Simulation summary

Q: What does r2SCAN meta-GGA give for K2GeCl6 (I4/m) (+1.5% shear strain between [100] and [001]) (remark: without LO-TO splitting)?
A: The highest Γ-point phonon frequency is 315 cm^-1.

Q: What does r2SCAN meta-GGA give for Mg2SiO4 (Fd-3m) (-2.4% biaxial strain in the (001) plane)?
A: The mass density is 3.684 g/cm³, the mean nearest-neighbour distance is 1.756 Å, the shortest Mg–neighbor distance in the first coordination shell is 2.014 Å, the maximum first-shell Mg–neighbour separation r_max is 2.087 Å and the lattice strain Δd/d_0 of the (001) planes is 1.653 %.
Measurements on unstrained Mg2SiO4 (ringwoodite (γ, spinel), Fd-3m) find a density of 3.55 g/cm³.

Task: estimate the r2SCAN meta-GGA result for Hf₂W intermetallic (I4/mmm).
Answer: volume 19.9 Å3/atom

Q: What does r2SCAN meta-GGA give for VNb₂CN₂ (Amm2) (constrained to the TaNb₂CN₂ lattice)?
A: The electron-phonon resistivity at 300 K is 44.0 μΩ-cm.

Task: estimate the GGA-PBEsol result for PdRh₂ intermetallic (P3̄m1).
Answer: electron-phonon resistivity at 300 K 8.0 μΩ-cm

Q: What does r2SCAN meta-GGA give for Mg₂CdHgSe₄ (magnesium cadmium mercury selenide) (Pm) ((100) in-plane biaxial strain of +1%)?
A: The lattice parameter a is 7.284 Å, the lattice constant b is 4.480 Å, the c-axis length is 7.449 Å, the mass density is 4.818 g/cm³, the mean nearest-neighbour distance is 2.604 Å and the shortest Hg–neighbor distance in the first coordination shell is 2.646 Å.

Task: estimate the GGA-PBEsol result for CaSn2Sb (P4/mmm) (-3% biaxial strain in the (001) plane).
Answer: volume 25.5 Å3/atom

Task: estimate the r2SCAN-L result for MnP-type WP ((010) in-plane biaxial strain of +2%).
Answer: volume 15.1 Å3/atom
In the lab, unstrained WP (Pnma) shows a volume of 14.39 Å³/atom (diffraction).

Q: What does DFT-LDA give for Ru₂CO (R3m)?
A: The formation energy per atom is 0.07 eV atom⁻¹.

Task: estimate the BEEF-vdW result for Rb2NaAgTiSe4 (C222).
Answer: calculated energy band gap 1.44 eV

Task: estimate the r2SCAN+rVV10 result for Sn₂Zn₂SeTe₃ (R3m).
Answer: mass density 6.036 g/cm³, mean nearest-neighbour distance 2.757 Å, lattice parameter a 4.242 Å, c-axis length 43.97 Å and avg. NN distance at the Zn site (6 neighbors) 3.000 Å

Q: What does GGA-PBEsol give for ordered InAs₀.₄Sb₀.₆ (R3̄m)?
A: The lattice parameter a is 4.093 Å, the c-axis length is 52.69 Å, the mass density is 7.098 g/cm³ and the mean nearest-neighbour distance is 2.899 Å.

Task: estimate the SCAN result for TiNb₂Si₂ (titanium niobium silicide) (P4/mbm).
Answer: mean density of states in a window of roughly ±0.2 eV centred on E_F 0.258 states/eV per atom

Task: estimate the DFT-LDA result for Ca₂IrH₅ (calcium iridium hydride) (I4mm) (remark: without LO-TO splitting).
Answer: highest Γ-point phonon frequency 2000 cm^-1

Q: What does AFQMC give for zinc-blende BeS (F-43m) (at 3 GPa)?
A: The volume is 14.0 Å3/atom.

Q: What does HSE06 hybrid DFT give for ordered Ba₀.₂₅Ca₀.₇₅S (Cmmm)?
A: The m_h* (harmonic average over directions) is 0.570 mₑ.